Simulation summary

At the SG4 level, hafnium disulphide (HfS2) (space group R-3m, No. 166) (under uniaxial strain of +1% in the [0001] direction, other dimensions fixed) shows a computed band gap of 1.0 eV. As measured, unstrained HfS2 (hexagonal) has a band gap of 2.0 eV (indirect).

At the HSE06 level, Ag2CaSe2 (space group P-3m1, No. 164) shows a computed band gap of 1.5 eV.

At the HSE06 level, lutetium(III) sulfide (Lu2S3) (space group P2_1/m, No. 11) shows a computed band gap of 2.9 eV. When Lu2S3 (corundum, R-3c) is measured, the band gap is 3.18 eV.

According to TM, KY2BiO6 (space group R3) (at 8 GPa) has a computed band gap of 1.8 eV.

According to TM, LaBaNO (space group R3m, No. 160) has a computed band gap of 0.9 eV.

At the HSE06 level, Be4Cd2SOTe4 (space group C2, No. 5) shows a computed band gap of 1.6 eV.

At the r2SCAN level, germanium diarsenide (GeAs2) (space group Pa-3, No. 205) shows a computed band gap of 0.0 eV. In the lab, GeAs2 (orthorhombic GeAs2 type, Pbam) shows a band gap of 1.06 eV.

At the r2SCAN+rVV10 level, tritin tetroxide (Sn3O4) (space group P2_1/c, No. 14) shows a computed band gap of 2.1 eV. When Sn3O4 (P21/c) is measured, the band gap is 2.61 eV (nanostructure, diffuse reflectance).